Task: estimate the r²SCAN result for RaS2 in C2/c (+0.8% biaxial strain in the (001) plane) (remark: without LO-TO splitting).
Answer: highest phonon wavenumber at q = 0 (without LO–TO splitting) 473 1/cm

Task: estimate the PBEsol result for monoclinic CsI$_2$ in C2/m, monoclinic (+2.25% shear, axes [010] and [100]) (remark: without LO-TO splitting).
Answer: highest phonon wavenumber at q = 0 (without LO–TO splitting) 159 1/cm

Task: estimate the r²SCAN result for cubic Ca$_2$ZrFeO$_6$ in Fm$\bar{3}$m, cubic (remark: without LO-TO splitting).
Answer: highest phonon wavenumber at q = 0 (without LO–TO splitting) 851 1/cm

Task: estimate the r²SCAN result for Al2B3N5 in Imm2 (-1% biaxial strain in the (001) plane) (remark: without LO-TO splitting).
Answer: highest phonon wavenumber at q = 0 (without LO–TO splitting) 1075 1/cm

Q: What does r2SCAN+D3(BJ) give for trigonal BSF in P3m1, trigonal (remark: without LO-TO splitting)?
A: The highest phonon wavenumber at q = 0 (without LO–TO splitting) is 1217 1/cm.

Task: estimate the r²SCAN result for trigonal Sr$_3$STe$_2$ in P$\bar{3}$m1, trigonal (remark: without LO-TO splitting).
Answer: highest phonon wavenumber at q = 0 (without LO–TO splitting) 209 1/cm

Task: estimate the PBEsol result for La3As2S in Immm (remark: without LO-TO splitting).
Answer: highest phonon wavenumber at q = 0 (without LO–TO splitting) 222 1/cm

Q: What does PBEsol give for rhombohedral SrIrZn$_2$ in R3m, rhombohedral (remark: without LO-TO splitting)?
A: The highest phonon wavenumber at q = 0 (without LO–TO splitting) is 233 1/cm.

Task: estimate the HSE06 result for orthorhombic RhCuAg$_4$ in Pmmm, orthorhombic (remark: without LO-TO splitting).
Answer: highest phonon wavenumber at q = 0 (without LO–TO splitting) 183 1/cm

Q: What does PET-OMat-S (machine-learned potential) give for tetragonal V$_3$Ni$_2$ in I4/mmm, tetragonal (-1% strain applied along the [001] axis) (remark: without LO-TO splitting)?
A: The highest phonon wavenumber at q = 0 (without LO–TO splitting) is 308 1/cm.

Task: estimate the PET-OMat-S (machine-learned potential) result for Ba2Sr2InGa3Al4 in I4mm (remark: without LO-TO splitting).
Answer: highest phonon wavenumber at q = 0 (without LO–TO splitting) 243 1/cm

Q: What does r²SCAN give for monoclinic CsRb$_2$InBr$_3$Cl in Pm, monoclinic (under biaxial strain of -0.8% in the (001) plane) (remark: without LO-TO splitting)?
A: The highest phonon wavenumber at q = 0 (without LO–TO splitting) is 138 1/cm.

Q: What does HSE06 give for monoclinic Sc$_4$TiVNi$_6$ in C2/m, monoclinic (remark: without LO-TO splitting)?
A: The highest phonon wavenumber at q = 0 (without LO–TO splitting) is 279 1/cm.

Task: estimate the HSE06 result for hexagonal ScInSe$_2$ in P6$_3$/mmc, hexagonal (under biaxial strain of -2% in the (0001) plane) (remark: without LO-TO splitting).
Answer: highest phonon wavenumber at q = 0 (without LO–TO splitting) 315 1/cm

Q: What does r²SCAN give for cubic CsInH$_4$ in F$\bar{4}$3m, cubic (remark: without LO-TO splitting)?
A: The highest phonon wavenumber at q = 0 (without LO–TO splitting) is 1687 1/cm.

Q: What does PBEsol give for orthorhombic BiVO$_4$ (remark: without LO-TO splitting)?
A: The highest phonon wavenumber at q = 0 (without LO–TO splitting) is 872 1/cm.
Experiment gives BiVO4 (C2/c) a highest zone-centre phonon of 831 cm⁻¹ (295 K, Raman scattering).